Simulation summary

- amorphous 2:1:1 indium-gallium-zinc oxide, Zn atom (bonded to 5 O; 2.59 Å from the defect) at interstitial H (charge +1; as a hydroxyl; nearest metals Zn at 2.4 Å, In at 2.6 Å, Zn at 2.6 Å, Ga at 2.7 Å and In at 2.8 Å): r2SCAN (remark: not checked against measurements; a learned potential made the glass; includes a lasting rearrangement of the glass; without the cell's charged background, about 0.2 eV higher per unit of positive charge; with the core hole its sign may differ) Zn 1s BE shift (initial state only) vs. mean Zn BE of the defect-free film 0.17 eV, defect-induced initial-state shift in the Zn 1s binding energy of the same atom 0.17 eV
- pristine (-111) facet of m-HfO2, surface Hf atom (bonded to 5 O, and to 2 F of the adsorbate; 0.4 Å below the adsorbate-free surface's top heavy atom) beside reacted XeF2 (split into Xe (on Hf) and 2 × F (on Hf)), surface coverage 0.76 nm⁻²: HSE06 ΔSCF on r2SCAN+rVV10 geometries (remark: its lab check passed, but had no case like this; its calibration, in a metal, may not carry over; other products may be lower; less sure for a transition metal in a compound) Hf 4f7/2 binding energy (referenced to the vacuum level of the adsorbate-free surface, calibrated to one measured line) 21.61 eV
- short-circuited Mo(110)/Hf0.5Zr0.5O2(001)/Mo(110) capacitor with a polar Pca2_1 film, 8 cation planes thick, ordered alloy, bcc Mo strained to fit the film, abrupt single-domain model, polarization counted from cubic fluorite, polarized from bottom to top, with one O moved from the film's outermost layer into the electrode at the bottom interface, one per 79 Å², neutral cell, planes counted from the interface that the polarization points away from: r2SCAN+rVV10 (remark: not checked against measurements; the moved atom left the layer that it was put in) N(EF) in cation plane 1 0.095 per eV per cation, N(EF) in cation plane 2 0.0062 per eV per cation, N(EF) in cation plane 3 0.00038 per eV per cation, N(EF) in cation plane 4 3e-05 per eV per cation, N(EF) in cation plane 5 5e-05 per eV per cation, N(EF) in cation plane 6 0.00066 per eV per cation
- gas-phase reaction CH3OH → HCHO + H2: r2SCAN+rVV10//PBE0-D3(BJ) (remark: not checked against measurements) ΔrH(298 K) 97.2 kJ/mol
- BaAu5 [No. 191]: r2SCAN a-axis lattice constant 5.840 Å, lattice parameter c 4.524 Å [expt.: a = 5.69, c = 4.542 Å (diffraction)]
- CuPtAsS2 [Cmc21], r2SCAN structure, axes a < c < b: r2SCAN + spin-orbit coupling + Boltzmann transport with a constant mean free path (remark: not checked against measurements; its Fermi surface is small, so slight doping could change this greatly; it has a gap, or nearly one, in some functional, so may be no metal) transverse Lorentz-force magnetoresistance Δρ/ρ (mean over three axes, B × MFP = 100 T nm) 3.2 %, transverse Lorentz-force magnetoresistance Δρ/ρ (mean over three axes, B × MFP = 1000 T nm) 220 %, longitudinal orbital magnetoresistance Δρ/ρ at Bℓ = 100 T nm, averaged over three axes 0.072 %, longitudinal orbital magnetoresistance Δρ/ρ at Bℓ = 1000 T nm, averaged over three axes 0.91 %
- non-crystalline Ga-Zn oxide of metal composition Ga:Zn = 1:2, O atom (bonded to 3 Zn; to 4 Zn without the defect; 2.41 Å from the defect) at an O vacancy holding one H (charge +1; as H on metal; the missing O was bonded to 2 Ga and 1 Zn; nearest metals Ga at 1.7 Å, Zn at 2.9 Å, Ga at 3.0 Å, Zn at 3.4 Å and Zn at 3.4 Å): r2SCAN (remark: such values missed their lab check; a learned potential made the glass) C_Q(¹⁷O) 3.30 MHz, ηQ 0.62
- bare Cu(111) slab, RuO4 adsorbed on a full inhibitor layer of 2,2,6,6-tetramethyl-3,5-heptanedione (enol) (bound by Hthd → C11H19O2* + ½ H2; 1.3 per nm²), less one molecule per cell,, 1.48 nm² surface unit cell, gas-phase pressure of 10 Pa: transition-state theory on rev-vdW-DF2//r2SCAN+rVV10 (remark: not checked against measurements; a better pose may have been missed; the inhibitors move aside, over an unknown barrier; with estimated vibrations) log10 of the fractional coverage of physisorbed or chemisorbed intact molecules in equilibrium with the gas at 250 °C, not counting reactions 0.0
- wurtzite ZnO [P63mc], vacancy of Zn, net spin 1 μB at charge -1 and 0 μB at charge -2: HISS (remark: from an extrapolated curve; such barriers missed their lab check, and real ones can be far lower) classical hole-capture energy barrier from the crossing of the configuration-coordinate curves, initial charge -2 0.19 eV
- gas-phase DEA reaction CF3Cl + e⁻ → CF2Cl⁻ + F: CCSD(T)//ωB97X-D3(BJ) (remark: not checked against measurements) thermochemical threshold at 0 K 3.21 eV
- reaction Ir(MeCp)(chd)* → Ir(chd)* + (MeCp)* on Ir(111), chd: 1,3-cyclohexadiene: RPBE//rev-vdW-DF2 (remark: the path may rise further; only an estimate, as no saddle converged) Ea,app (from the gas-phase reactant) 1.55 eV
- amorphous 1:3:2 indium-gallium-zinc oxide, nearest metal to an H on metal at an O vacancy holding two H (charge +2): r2SCAN (remark: such values missed their lab check; a learned potential made the glass; some sites include a lasting rearrangement of the glass) average magnitude of C_Q(⁷¹Ga) over 6 such Ga sites 13.3 MHz, magnitude of the weakest ⁷¹Ga NMR quadrupolar coupling C_Q among 6 such Ga sites 7.3 MHz, largest magnitude of the ⁷¹Ga quadrupole coupling constant C_Q over 6 sites where the metal is Ga 19.5 MHz, site-to-site variation (1σ) in the magnitude of the ⁷¹Ga nuclear quadrupole coupling constant C_Q among 6 gallium sites 4.3 MHz